Computed values

| Compound | Symmetry | Case | Theory | Volume [Å³/atom] | experimental value |
|---|---|---|---|---|---|
| cubic SrTiO3 | - | - | WC | 11.9 | volume 11.85 Å³/atom (diffraction) |
| SrSnS3 | P63/mmc | - | PBEsol | 24.3 | - |
| ordered Ge0.25Si0.75O2 | C2/m | - | PBE | 8.5 | - |
| ordered Ba0.5Ca0.5F2 | R-3m | - | PBEsol | 16.4 | - |
| Fe2Co3Cu3 | P4mm | (001) in-plane biaxial strain of +1.2% | PBE | 11.6 | - |
| HgGaSeTe | P-6m2 | - | PBE+D3(BJ) | 30.9 | - |
| Cr2CoB | I-4 | - | PBE | 9.7 | - |
| ordered AlTa0.5Nb0.5N2O | P1 | - | SevenNet-l3i5+D3(BJ) (machine-learned potential) | 16.4 | - |
| rocksalt AgF | - | - | PBE | 15.8 | volume 14.89 Å³/atom (diffraction) |
| Li2CuCl3 | P-3m1 | P = 9 GPa | PBEsol | 13.9 | - |
| NaP | P4/mmm | - | PBEsol | 17.0 | NaP (P212121): volume 21.60 Å³/atom (diffraction) |
| ordered Ge0.25Si0.75 | P3m1 | - | LDA | 20.3 | - |
| rock-salt SnSe | Fm-3m | - | PBEsol | 26.4 | volume 27.27 Å³/atom (diffraction) |
| TiGeO4 | Cmmm | - | PW91 | 10.2 | - |
| Ta | Fm-3m | - | PBEsol | 18.2 | Ta (P-421m): volume 18.44 Å³/atom (295 K, diffraction) |
| NdOBr | Cmme | uniaxial [100] strain of -0.75% | MACE-MPA-0 (machine-learned potential) | 20.7 | unstrained NdOBr (P4/nmm): volume 20.49 Å³/atom (diffraction) |
| cubic PbTiO3 | Pm-3m | initialized in Pm-3m symmetry | rVV10 | 12.6 | PbTiO3 (P4mm): volume 12.63 Å³/atom (diffraction) |
| CuGeO2 | P4/nmm | - | PBEsol+U | 13.9 | - |
| CuPt-ordered In0.5Ga0.5P | R3m | - | GFN1-xTB (tight binding) | 24.1 | - |
| ZrSi2O6 | C222 | P = 4 GPa | SevenNet-0+D3(BJ) (machine-learned potential) | 16.7 | - |
| β-In2Se3 | R-3m | - | PBE+D3(BJ) | 24.8 | volume 27.85 Å³/atom (diffraction) |
| wurtzite AlN | P63mc | (0001) in-plane biaxial strain of +0.5% | PET-MAD-S 1.6 (machine-learned potential) | 10.5 | unstrained AlN (P63mc): volume 10.43 Å³/atom (diffraction) |
| Ti3Co3Ge2Si | P-6 | (0001) in-plane biaxial strain of -1% | PET-MAD-S 1.6 (machine-learned potential) | 13.1 | - |
| Cs2Pb2F3Br3 | Pmm2 | - | PBEsol | 31.3 | - |
| TlSnF3 | Pm-3m | - | PBEsol | 19.9 | - |
| Ga2Al2N3Sb | P3m1 | - | PET-OMat-S (machine-learned potential) | 14.9 | - |
| NiPb3P4 | I-42m | at 4 GPa | LDA | 22.3 | - |
| ZnAl2O4 spinel | Fd-3m | uniaxial [001] strain of -1.6% | rigid-ion Morse (force field) | 9.3 | unstrained ZnAl2O4 (Fd-3m): volume 9.46 Å³/atom (diffraction) |
| HfTaN2 | P-3m1 | - | MACE-MPA-0 (machine-learned potential) | 11.4 | - |
| Rh2O3(III)-type In2O3 | - | - | SevenNet-0 (machine-learned potential) | 13.1 | In2O3 (R-3c): volume 12.61 Å³/atom (diffraction) |
| NaCl-type NaBr | - | - | LDA | 24.3 | volume 26.65 Å³/atom (305 K, diffraction) |
| MgLaScO4 | I4mm | - | PBEsol | 12.1 | - |